- Ca5RhPd4 (P4/mmm), (101) surface, 10.3 Å film: SCAN+rVV10 (remark: doubtful: it includes the strain energy of another functional's geometry) surface energy 1.17 J/m2
- Ti3Ge (Cmcm): LDA lowest optical phonon at the zone centre (negative if imaginary) 137.1 cm⁻¹
- NiAg2Zn5 (I4/mmm), (100) surface, 10.0 Å film: GAM work function 4.17 eV
- PdAgZn2 (Fm-3m): MACE-MPA-0 (machine-learned potential) volume 15.2 Å³/atom
- HfZrN2 (P63/mmc): PBEsol density of states within about 0.2 eV of the Fermi level 0.103 states/eV per atom, shear modulus (Hill average) 188.4 GPa, Young's modulus (Hill average) 458.8 GPa, elastic constant C11 523.2 GPa, elastic constant C12 135.2 GPa, elastic constant C13 153.6 GPa
- CdAs2 (cadmium diarsenide) (I4122), gold incorporated on the cadmium sublattice (Au(Cd)), 1-in-8 replacement: SG4 substitution energy 0.85 eV
- Rh2In2Sn(10-10) surface (P-3m1), slab thickness = 7.7 Å: PBEsol theoretical band gap 0.00 eV
- Zr3TiN4 (I4/mmm), P substituting for N (next to 1 Ti and 5 Zr), 1 in 16: HSE06 density of states within about 0.4 eV of the Fermi level 0.331 states/eV per atom
- UAuSb2 (P4/nmm): PBEsol lattice constant a 4.346 Å, lattice constant c 9.647 Å [experimental value: a = 4.375, c = 9.831 Å]
- NbAu2(11-20) surface (P6/mmm), slab thickness = 4.6 Å: r2SCAN surface energy 1.44 J/m2
- MnCoNi2 (I4/mmm): PBEsol bulk modulus 200 GPa
- TaNb3W8 (Cm): r2SCAN transverse speed of sound in a polycrystal 2.740 km/s, elastic Debye temperature 358.1 K
- Au5Ag2(110) surface (C2/c), slab thickness = 9.3 Å: HISS work function 4.92 eV
- Mo2IrNiGe2(001) surface (P-4m2), slab thickness = 12.6 Å: r2SCAN work function 4.12 eV
- Ba2MgS2I2 (I4/mmm): LDA formation energy -2.06 eV/atom
- MgAgSn(110) surface (I4/mmm), slab thickness = 9.0 Å: LDA (remark: doubtful: it includes the strain energy of another functional's geometry) surface energy 0.83 J/m2